{"formula": "WMoO6", "sg": "Pm", "xc": "rev-vdW-DF2", "volume per atom [Å3/atom]": 12.7}
{"formula": "InGa2AlAs4", "sg": "R3m", "xc": "PBE", "volume per atom [Å3/atom]": 25.1}
{"formula": "Hf3ZrSe8", "sg": "P2/m", "xc": "PBE+D3(BJ)", "volume per atom [Å3/atom]": 24.2}
{"formula": "Ge2CSi7", "sg": "Cm", "xc": "PET-OMAD-S (machine-learned potential)", "volume per atom [Å3/atom]": 18.0}
{"formula": "tetragonal BaZn2As2", "expt.": "BaZn2As2 (Pnma): volume 23.19 Å³/atom (diffraction)", "xc": "PBEsol", "volume per atom [Å3/atom]": 22.2}
{"formula": "LaIrSi3", "sg": "I4mm", "expt.": "volume 18.04 Å³/atom (diffraction)", "xc": "SevenNet-0 (machine-learned potential)", "volume per atom [Å3/atom]": 18.4}
{"formula": "HfSnO4", "sg": "P21/c", "xc": "SevenNet-l3i5 (machine-learned potential)", "volume per atom [Å3/atom]": 12.7}
{"formula": "AuSb2 (gold diantimonide)", "sg": "Pa-3", "expt.": "volume 24.60 Å³/atom (diffraction)", "xc": "MACE-MPA-0 (machine-learned potential)", "volume per atom [Å3/atom]": 26.0}
{"formula": "InGa2AlP2As2", "sg": "Pm", "xc": "PET-OMAD-S (machine-learned potential)", "volume per atom [Å3/atom]": 22.7}
{"formula": "Co", "sg": "Fm-3m", "expt.": "volume 11.17 Å³/atom (diffraction)", "xc": "PBEsol", "volume per atom [Å3/atom]": 10.4}
{"formula": "Cd4Te3S", "sg": "P-43m", "xc": "PET-OMAD-S (machine-learned potential)", "volume per atom [Å3/atom]": 31.7}
{"formula": "O3-LiMoO2", "xc": "PBEsol", "volume per atom [Å3/atom]": 8.8}
{"formula": "ε-Cu3Sn", "sg": "Pmmn", "expt.": "volume 14.05 Å³/atom (diffraction)", "xc": "PET-OMat-S (machine-learned potential)", "volume per atom [Å3/atom]": 14.5}
{"formula": "Ag2TlInI4", "sg": "I422", "xc": "WC", "volume per atom [Å3/atom]": 31.5}
{"formula": "WMoN2", "sg": "P63/mmc", "xc": "PET-OMat-S (machine-learned potential)", "volume per atom [Å3/atom]": 10.2}
{"formula": "Ni2GeSi", "sg": "Pmn21", "xc": "PBE", "volume per atom [Å3/atom]": 13.0}